- CaZnPI (R3m), neutral V_Zn, 28-atom supercell: LDA (remark: doubtful) cell spin magnetic moment 0.170 μB, highest spin moment of any atom 0.043 μB
- monoclinic CoGe (C2/m), (100) surface, 5.8 Å film: LDA (remark: doubtful: the average over energy may be far from the value at the Fermi level itself, and can even change the other way) average DOS within approximately ±0.2 eV of the Fermi level 0.887 states/eV per atom
- MoSSe (P-3m1), free-standing 2D crystal, 4 ML: rev-vdW-DF2 electron affinity 4.87 eV
- B-niobium pentoxide: GGA-PBE unit cell dimension a 12.88 Å, b-axis length 4.945 Å, unit-cell edge length c 5.641 Å; vs experimental value: a = 12.73 Å (crystal structure determination, on the paper's own axes)
- CaI2 (Pnnm), neutral H interstitial, 24-atom cell, Ca-rich: LDA (remark: doubtful: it includes the strain energy of another functional's geometry) E_form 1.89 eV
- W5Mo (Cmmm), (010) surface, 6.8 Å film: LDA work function φ 4.85 eV
- InGaTe2, free-standing 2D crystal: GGA-PBE unit cell dimension a 7.348 Å, separation of the outermost nuclei along the surface normal 5.311 Å
- MgHgSe2 (R3m), Te substituting for Se (next to 1 Hg and 3 Mg), 1 in 14: PET-OMat-S (machine-learned potential) ΔE_sub 0.57 eV
- 9R-ZnS (R3m), (11-20) surface, 7.7 Å film: r²SCAN electron affinity 3.37 eV; vs experimental value: ZnS (phase not stated): electron affinity = 3.9 eV (300 K)
- Ba2HfZrO6 (P4/mmm), Nb substituting for Hf, 1 in 4: r2SCAN+rVV10 (remark: doubtful: it includes the strain energy of another functional's geometry) ΔE_sub 3.22 eV
- (111) body-centered cubic molybdenum surface, 6.3 Å thick: GGA-PBE (remark: doubtful: it includes the strain energy of another functional's geometry) surface energy σ 3.13 J m⁻²; vs experimental value: Mo (bcc, Im-3m): mean surface energy = 2.2 J/m²
- Si3GeC4 (P-43m), Li_Ge, on 1 of 4 sublattice sites: GGA-PBE (remark: doubtful) ΔE_sub 4.00 eV
- 2H-MoS2 (P63/mmc), neutral S vacancy, 24-atom cell, S-rich: SevenNet-l3i5 (machine-learned potential) (remark: doubtful: it includes the strain energy of another functional's geometry) E_form 2.60 eV
- (100) Hf4ZrC5 surface (C2/m), 18.9 Å thick: r²SCAN average DOS within approximately ±0.2 eV of the Fermi level 0.296 states/eV per atom
- FeCoNi (Imm2): GGA-PBE enthalpy of formation 0.01 eV atom⁻¹
- (11-20) BaCd2SbBi surface (P3m1), 4.9 Å thick: GGA-PBE surface energy σ 0.32 J m⁻²
- In2GaN3 (P3m1), Hg_Ga (site 1 of 2), on 1 of 6 sublattice sites: LDA (remark: doubtful: the moment doesn't fit the electron count, so bands are partly filled on this k-mesh) cell spin magnetic moment 0.648 μB, highest spin moment of any atom 0.091 μB
- Mo4S6TeSe, sheet: GFN1-xTB (tight binding) directionally averaged hole effective mass (harmonic mean) 2.982 mₑ
- InAlN2 (R3m), neutral V_N (next to 3 Al and 1 In), 28-atom supercell, elemental reference states: PBE+D4 (remark: doubtful: it includes the strain energy of another functional's geometry) E_form 3.78 eV
- (110) HfTiGe2Si2 surface (F222), 4.4 Å thick: GGA-PBEsol work function φ 4.56 eV
- CdHgSTe (P3m1), with +0.8% equibiaxial strain parallel to (0001) in the ordered crystal's frame: AM05 calculated electronic gap between occupied and empty levels 0.000 eV
- WMoO6 (P4cc), neutral V_O (next to 1 W), 32-atom supercell: PBE+rVV10L (remark: doubtful: the moment doesn't fit the electron count, so bands are partly filled on this k-mesh) cell spin magnetic moment 0.666 μB, highest spin moment of any atom 0.226 μB
- SiGe (P2/m), C_Ge (next to 1 Ge and 3 Si), on 1 of 12 sublattice sites: HSE06 calculated width of the largest electronic gap close to E_F 0.505 eV, calculated electronic gap between occupied and empty levels 0.505 eV; vs experimental value: Si0.5Ge0.5 (alloy, amorphous): optical gap = 1.43 eV (film, hydrogenated a-Si,Ge:H, about 50 at.% Ge, magnetron sputtered, Tauc plot)
- Al8As7Sb (C2), Pb substituting for Al (site 2 of 4), 1 in 16: LDA (remark: doubtful: the moment doesn't fit the electron count, so bands are partly filled on this k-mesh) cell spin magnetic moment 0.660 μB, highest spin moment of any atom 0.146 μB